Simulation summary

| Formula | Symmetry | System | Theory | Result | observed |
|---|---|---|---|---|---|
| TaNbVN3 | #156 | +3.6% isotropic strain within the (0001) plane | GGA-PBE | E(ε) − E(0) 55.61 meV/atom; average of the two in-plane principal stresses (tension taken as positive) 22.71 GPa | - |
| SnSO4 | - | two-dimensional structure, biaxial in-plane strain ε = -0.5% | GGA-PBE | EA 3.59 eV | - |
| ordered Ta0.5Nb0.5N | #174 | [0001] axis strained uniaxially by +3% | GGA-PBE | electronic density of states near the Fermi level (within about 0.4 eV) 0.149 states/eV per atom; E(ε) − E(0) 16.83 meV/atom; uniaxial tensile stress (negative in compression) 14.92 GPa | - |
| V3Te4 | #12 | - | DFT-LDA | mean atomic volume 21.1 Å³ per atom | volume 22.29 Å³/atom (diffraction) |